Simulation summary

According to r²SCAN, CsNaZrSe3 in Cmcm has a cell volume per atom of 29.8 Å3/atom.
According to r²SCAN, Ta2NbWCo2 in Fmm2 has a shear modulus G of 95 GPa and a tensile modulus of 252 GPa.
According to r2SCAN+rVV10, hexagonal potassium hexafluorochromate(IV) in No. 186 has a cell volume per atom of 13.9 Å3/atom.
According to r2SCAN+U, cubic rubidium ferrite in No. 227 has a formation energy of -1.69 eV per atom.
At the PBE level, VP2O7 in Ama2 shows a density of 3.58 g cm⁻³, an energy above the lowest-energy combination of other phases of 253 meV atom⁻¹ and a cohesive energy of the solid of 5.37 eV per atom.
At the r²SCAN level, cubic lead titanate shows a computed E_gap of 1.92 eV.
According to PBE+U, rhombohedral iron(III) fluoride in No. 155 has a cell volume per atom of 15.3 Å3/atom. When FeF3 (R-3c) is measured, the volume is 12.98 Å³/atom (diffraction).
According to r2SCAN+rVV10, orthorhombic Sr2Mn2SbAs3 in No. 31 has a density of 5.43 g cm⁻³, a cohesive energy of the solid of 3.77 eV per atom and a density of states at the Fermi energy of 0.021 per eV per atom.